First-principles data

In2Al2PNSb2 [P3m1], 1 + 1 superlattice by GGA-PBE => electronic DOS in a window of about ±0.4 eV centered on the Fermi energy 0.157 states/eV per atom
Bi₂Te₃, atomically thin sheet, bilayer, 0° twist, Te over deeper-lying Te by rev-vdW-DF2 => VBM depth below vacuum 5.19 eV
Li₂NbO₆Ta [R3], superlattice, 1/1 stacking by GGA-PBE => calculated E_gap 3.52 eV
Co₂MoRu₄W [P-6m2], superlattice, 2/2 stacking by LDA => electronic DOS in a window of about ±0.4 eV centered on the Fermi energy 1.183 states/eV per atom, spin polarization near the Fermi level -0.14 %, largest local magnetic moment (spin contribution) 0.905 Bohr magnetons
S₆SeSn₄Te [C2], superlattice, 1/1 stacking by r²SCAN => average distance from Se to its 2 nearest neighbors 2.534 Å, average distance from Te to its 2 nearest neighbors 2.742 Å
paraelectric ISSb by PBE0@PBE => calculated E_gap 2.96 eV [expt.: band gap 1.89 eV (paraelectric orthorhombic Pnma, single crystal, 300 K, optical absorption spectroscopy)]
SnS2, sheet, two layers, turned 180°, S over Sn by PBE+D3(BJ) => electron affinity χ 5.30 eV
Ga₂InO₆Sc [P-6m2], superlattice, 2/2 stacking by LDA => ΔHf -2.60 eV atom⁻¹
I₂Pb, atomically thin sheet, bilayer, parallel stacking, I over Pb by PBE+D3(BJ) => VBM depth below vacuum 6.25 eV
C₂NbTa₂V [P3m1], superlattice, 1/1 stacking by GGA-PBE => ΔHf -0.56 eV atom⁻¹
CdMgO₄Zn₂ [P3m1], superlattice, 1/1 stacking by PW91 => hole effective mass (harmonic mean over directions) 0.571 m_0
MoS₂, atomically thin sheet by LDA => calculated minimum direct band gap 1.823 eV
Ge4SSe3 [Pm] by rev-vdW-DF2 => hole effective mass (harmonic mean over directions) 0.477 m_0
CoCuNi [P3m1] by GGA-PBE => length of lattice vector a 2.503 Å, c 6.211 Å, density ρ 8.925 g cm⁻³, mean NN distance 2.473 Å, average distance from Cu to its 12 nearest neighbors 2.531 Å
AgMgY [P6₃/mmc] by AM05 => calculated E_gap 0.00 eV
Mg4S2SeTe [Pm] by PET-MAD-S 1.6 (machine-learned potential) => atomic volume 26.1 Å³ per atom
InSe, sheet, two layers, parallel, Se over Se by r²SCAN => VBM depth below vacuum 6.03 eV
TaNbTiCN2 [P1], 2 + 2 superlattice by PET-OMAD-S (machine-learned potential) => ΔHf -1.02 eV atom⁻¹
BiGeS₄Sb, atomically thin sheet by HSE03 (remark: doubtful) => electron affinity χ 6.10 eV
Sc2NbVSi4 [Pm], 1 + 1 superlattice by GGA-PBE => average distance from V to its 7 nearest neighbors 2.625 Å, average distance from Nb to its 7 nearest neighbors 2.651 Å
Cd₂Pb₂SSe₂Te [Pm], superlattice, 1/1 stacking by PET-OMAD-S (machine-learned potential) => atomic volume 26.0 Å³ per atom
BiF₂LaTe₂ [P3m1], superlattice, 1/1 stacking by r²SCAN => electron effective mass 0.29 m_0
C₂MoTi₂W [P3m1], superlattice, 1/1 stacking by LDA => ΔHf -0.51 eV atom⁻¹
GaInSSe, atomically thin sheet, bilayer, one layer rotated by 180°, Se at the hollow site by PBE+D3(BJ) => calculated minimum direct band gap 1.221 eV
MoSe₄Ti [P-6m2] by PBE+D3(BJ) => atomic volume 20.3 Å³ per atom
O₄SnTi [P-42₁m], superlattice, 2/2 stacking by GGA-PBEsol => atomic volume 11.3 Å³ per atom
BaBi₂Mg₂ [P-3m1] by GGA-PBE => atomic volume 35.0 Å³ per atom [expt.: volume 33.63 Å³/atom (diffraction)]
fcc Co by r²SCAN => net spin moment 1.86 Bohr magnetons per atom [expt.: saturation moment per atom 1.7 μB (close-packed cubic)]
CdCl₂, atomically thin sheet, bilayer, 0° twist, Cl atop Cl by r2SCAN+D3(BJ) => length of lattice vector a 3.825 Å, mean NN distance 2.643 Å, thickness t measured between outermost atomic centres 9.449 Å, spacing d between monolayer centers in the bilayer 6.543 Å
HfReV [Imma] by BLYP => atomic volume 17.3 Å³ per atom
MoSTe, atomically thin sheet, 2L, θ = 180°, Te atop S by r2SCAN+D3(BJ) => length of lattice vector a 3.349 Å, mean NN distance 2.519 Å, thickness t measured between outermost atomic centres 10.54 Å, spacing d between monolayer centers in the bilayer 7.188 Å
BiSSbTe₂, atomically thin sheet, bilayer, parallel stacking, Te over Sb by PBE+D3 (remark: doubtful) => VBM depth below vacuum 4.90 eV